Computed values

* topaz-OH (Al2SiO4(OH)2) (space group Pnma, no. 62): vdW-DF2 bulk modulus B 143 GPa
* zircon-type CeVO4: revPBE bulk modulus B 84 GPa; vs observed: bulk modulus = 112 GPa (powder, high-pressure XRD)
* B6O (space group R-3m): BEEF-vdW bulk modulus B 226 GPa; vs observed: bulk modulus = 230 GPa (polycrystal)
* filled skutterudite LaRu4Sb12: LDA bulk modulus B 113 GPa; vs observed: bulk modulus = 98 GPa
* rock-salt NaCl (space group Fm-3m, no. 225): GGA-PBEsol bulk modulus B 26 GPa; vs observed: bulk modulus = 25 GPa (rocksalt, adiabatic)
* Mo (space group Im-3m, no. 229): optB86b-vdW bulk modulus B 270 GPa; vs observed: bulk modulus = 267 GPa
* matlockite-type BaClF (space group P4/nmm, no. 129): r²SCAN bulk modulus B 47 GPa; vs observed: bulk modulus = 62 GPa
* B1 TaC: MS2 bulk modulus B 348 GPa; vs observed: bulk modulus = 283 GPa (rock salt, single crystal, from measured single-crystal elastic constants)
* zinc-blende CdSe (space group F-43m, no. 216): r²SCAN0 bulk modulus B 54 GPa; vs observed: CdSe (P63mc): bulk modulus = 55 GPa
* Zr3Al (space group Pm-3m): GGA-PBE bulk modulus B 100 GPa
* α-GaN: GGA-PBE bulk modulus B 173 GPa; vs observed: bulk modulus = 195 GPa (wurtzite)
* alpha-Tb: BEEF-vdW bulk modulus B 41 GPa; vs observed: bulk modulus = 39 GPa (polycrystal, 298 K)
* monoclinic ZrO2 (space group P21/c): r²SCAN bulk modulus B 189 GPa; vs observed: bulk modulus = 159 GPa (powder, 298 K, synchrotron X-ray diffraction under hydrostatic pressure)
* MnSiO3 clinopyroxene: vdW-DF-cx, Reuss's bound, as under hydrostatic pressure bulk modulus B 71 GPa; vs observed: bulk modulus = 102 GPa (clinopyroxene P21/c)
* Bi4Ge3O12 (space group I-43d): HSE bulk modulus B 50 GPa
* zinc-blende GaSb: r²SCAN+D3 bulk modulus B 56 GPa; vs observed: bulk modulus = 57 GPa (zincblende)